DFT results

Formula  Space group  Case  Functional  Result  experiment
L12 Ag3Mg  -  -0.8% (001) biaxial strain  EAM (force field)  average volume per atom 18.1 Å^3/atom  unstrained Ag3Mg (Pm-3m): volume = 17.34 Å³/atom (diffraction)
ZrHfCO  P4/mmm, no. 123  -  SevenNet-0 (machine-learned potential)  bulk modulus B 268 GPa  -
AlB2-type HfB2  P6/mmm  -  LDA  average volume per atom 9.5 Å^3/atom  volume = 9.90 Å³/atom (diffraction)
SrCaW2O8  I-4  -  GGA-PBEsol  mass density 6.308 g/cm³; average nearest-neighbor distance 1.915 Å; lattice constant a 5.331 Å; unit-cell edge length c 11.55 Å; average bond length from Ca to its 8 closest atoms 2.479 Å; average bond length from Sr to its 8 closest atoms 2.538 Å  -
A15 Ta3Sb  -  -  GGA-PBEsol  average DOS within approximately ±0.4 eV of the Fermi level 0.508 states/eV per atom; arithmetic mean of the Voigt and Reuss shear moduli 91.79 GPa; Young's modulus E in the Hill approximation 239.4 GPa; elastic constant C11 384.4 GPa; elastic constant C12 113.5 GPa; elastic constant C44 70.41 GPa  -
wurtzite AlN  P63mc  at 15 GPa  PET-OMAD-S (machine-learned potential)  arithmetic mean of the Voigt and Reuss shear moduli 115.1 GPa; Young's modulus E in the Hill approximation 300.2 GPa; elastic constant C11 439.0 GPa; elastic constant C12 198.1 GPa; elastic constant C13 159.0 GPa; elastic constant C33 394.9 GPa  AlN (P63mc) at ambient pressure: shear modulus = 130 GPa, Young's modulus = 310 GPa (ceramic, 99.8% pure), C11 = 410.5 GPa (single crystal, 300 K); AlN (wurtzite, P63mc) at ambient pressure: C12 = 149 GPa (298 K), C13 = 99 GPa (298 K), C33 = 395 GPa
Ir  -  +2.4% uniaxial deformation along [001]  GGA-PBE  average DOS within approximately ±0.2 eV of the Fermi level 0.976 states/eV per atom; Fermi velocity averaged over the Fermi surface 7.586 10⁵ m/s; direction-averaged ωp 10.33 eV; intraband plasma frequency ωp (E ∥ ab) 10.29 eV; intraband plasma energy for polarisation parallel to the c axis 10.43 eV; direction-averaged resistivity scaling figure of merit (ρ0λ) 3.751 10⁻¹⁶ Ω m²  Ir (Fm-3m): product of resistivity and mean free path = 3.8 10⁻¹⁶ Ω m² (film, 295 K, by Fuchs' model, Fuchs-Sondheimer fit of resistivity against thickness)
Be3HgTe4  P-43m  -  GGA-PBEsol  calculated Eg 0.95 eV  -